Calculated properties

According to PBEsol, Pt2Ni2GeSi3 in Pm (+0.8% biaxial strain in the (001) plane) has a density of states within about 0.2 eV of the Fermi level of 0.235 states/eV per atom, an energy relative to the unstrained cell of 1.473 meV/atom and a mean in-plane stress, positive in tension of 2.161 GPa.

According to r²SCAN, LuScTa2O8 in Cm has a volume of 14.3 Å³ per atom.

According to PBEsol, TaW2Mo2C5 in P3m1 (P3m1 order with 20% unlike pairs) has a lattice constant a of 2.919 Å, a lattice constant c of 14.16 Å, a density of 12.72 g/cm³ and a mean distance to the nearest neighbour of 2.186 Å.

At the r²SCAN level, cubic Li2KInF6 in Fm-3m shows an electron effective mass of 0.67 electron masses.

At the PBE level, Mn2AlSb in P21 shows a density of states within about 0.2 eV of the Fermi level of 0.514 states/eV per atom, a spin polarisation near the Fermi level of -42.86 % and a largest spin moment on one atom of 2.381 μB.

At the HSE06@PBE level, trigonal CdZnSe2 in P3m1 (-1% uniaxial deformation along [1-100]) shows a theoretical smallest direct gap of 1.605 eV. In experiments on unstrained CdZnSe2 (alloy, F-43m), the band gap is 2.1 eV (experimental value quoted from Adachi's 2009 compilation).

According to r²SCAN, Hf4TiN5 in I4/mmm has a lattice constant a of 3.156 Å, a lattice constant c of 22.45 Å, a density of 12.36 g/cm³, a mean distance to the nearest neighbour of 2.202 Å, a shortest distance from N to its first shell of neighbours of 2.142 Å and a longest distance from N to its first shell of neighbours of 2.296 Å.

At the PBE level, orthorhombic CGeSi4 in Imm2 (remark: doubtful) shows a density of states within about 0.2 eV of the Fermi level of 0.069 states/eV per atom.

At the PBEsol level, monoclinic Hf5ZrN6 in C2/m shows a volume of 11.4 Å³ per atom.

According to PBE, B2 MnZn in Pm-3m (-2.4% biaxial strain in the (001) plane) has a magnetic moment of 0.00 μB per atom.

At the PET-OMat-S (machine-learned potential) level, orthorhombic Al4PAs3 in Pmm2 shows a volume of 22.8 Å³ per atom.

At the PBEsol level, austenitic Ni2MnGa shows a volume of 11.6 Å³ per atom.

At the r²SCAN level, monoclinic Hf2Ti5N7 in C2/m (C2/m configuration, 52% heteroatomic pairs) shows a theoretical band gap of 0.00 eV.

At the PBE+D3(BJ) level, tetragonal AgSbF2Br2 in P4mm ((001) in-plane biaxial strain of -1%) shows a density of states within about 0.2 eV of the Fermi level of 0.093 states/eV per atom, an energy relative to the unstrained cell of 1.067 meV/atom and a mean in-plane stress, positive in tension of -0.906 GPa.

At the r2SCAN+D3(BJ) level, Li6CuGa in P-6m2 shows a density of states within about 0.2 eV of the Fermi level of 0.351 states/eV per atom.

At the LDA level, rhombohedral CdZnTi2O6 in R3 ((0001) in-plane biaxial strain of +1%) shows a volume of 10.8 Å³ per atom.

According to PBE, orthorhombic KLaTi2O6 in Pmm2 (+1.2% uniaxial deformation along [001]) has an energy relative to the unstrained cell of 0.157 meV/atom and a uniaxial stress, positive in tension of 0.633 GPa.

At the PBEsol level, tetragonal W3MoO12 in I4mm shows a formation energy of -2.15 eV per atom.

At the PET-OMat-S (machine-learned potential) level, rhombohedral Ga5Sb4As in R3m (remark: without LO-TO splitting) shows a highest zone-center phonon of 238 cm⁻¹.

At the PW91 level, CdZnS2 in P3m1 shows a hole mass (harmonic mean over directions) of 0.400 m_e.

At the MS2 level, AuAgGa2 in Fm-3m (on the lattice of AuScGa2) shows a density of states within about 0.2 eV of the Fermi level of 0.369 states/eV per atom and a mean Fermi velocity of 11.55 10⁵ m/s.

At the PBE+U level, monoclinic Na3VP2O8 in C2/c shows a formation energy of -2.66 eV per atom.

According to SevenNet-0 (machine-learned potential), CdZn5S3Se3 in Cm has a formation energy of -0.73 eV per atom.

At the PBE level, Ba2HfTe4 in I4/mmm shows a density of 5.875 g/cm³, a mean distance to the nearest neighbour of 2.999 Å, a lattice constant a of 5.577 Å, a lattice constant c of 17.51 Å and a mean distance from the Te site to its first shell of neighbours of 2.832 Å.

According to r²SCAN, CsKMgSe2 in P-4m2 (on the lattice of CsKMgTe2) has an electron effective mass of 0.28 electron masses.

At the PBEsol level, trigonal magnesium tin nitride in P3m1 shows a bulk modulus of 123 GPa.

At the SCAN level, hexagonal gallium(III) phosphide shows a theoretical band gap of 1.68 eV. Measurements on GaP (P63mc) find a band gap of 2.19 eV (nanostructure, film, 10 K, photoluminescence excitation).

According to rigid-ion Morse (force field), MnCoSn2O6 in R3 (-1.2% biaxial strain in the (0001) plane) has a volume of 11.5 Å³ per atom.

At the PBE+U level, GdCoAl4 in Pmma shows a largest spin moment on one atom of 6.930 μB.

According to PET-OMat-S (machine-learned potential), CuInTe2 in I-42d has a volume of 31.2 Å³ per atom. Measurements on it find a volume of 29.33 Å³/atom (diffraction).

According to r²SCAN, monoclinic AuIn3 in C2/m (remark: doubtful) has a mean Fermi velocity of 10.04 10⁵ m/s.

At the PBE level, tetragonal YIn2AlN4 in I4/mmm shows a volume of 12.5 Å³ per atom.